When ordered Hf₀.₅Zr₀.₅O₂ in I4₁md, #109 is calculated with r²SCAN, the volume is 11.2 Å³ per atom.
We ran r²SCAN+U on WLuO₄ in P2/c, #13 and found that its volume is 11.8 Å³ per atom.
We ran r²SCAN+rVV10 on Sn₂Cd₂SbAs₃ in C2, #5 and found that its volume is 29.5 Å³ per atom.
When ZnMgSeS in P3m1, #156 is calculated with r²SCAN, the volume is 22.8 Å³ per atom.
We ran r²SCAN+rVV10 on SnAg₂BaSe₂S₂ in C2, #5 and found that its volume is 26.2 Å³ per atom.
We ran r²SCAN on RhCaBa₃O₆ in R3̄c, #167 and found that its volume is 16.1 Å³ per atom.
When Sr2Bi2O5 in P21/c is calculated with r²SCAN, the volume is 17.2 Å³ per atom.
We ran r²SCAN on L10 GaMn in P4/mmm, #123 and found that its volume is 14.1 Å³ per atom.
When BaSi₂P₂ in P4₂mc, #105 is calculated with r²SCAN, the volume is 23.5 Å³ per atom.
We ran r²SCAN+rVV10 on AlGaMgTe₄ in I4̄, #82 and found that its volume is 32.0 Å³ per atom.
Measurements on HfH2 (I4/mmm) find a volume of 8.79 Å³/atom (diffraction). We ran r²SCAN on tetragonal HfH₂ and found that its volume is 8.6 Å³ per atom.
We ran r²SCAN on BeS in P63mc and found that its volume is 14.4 Å³ per atom.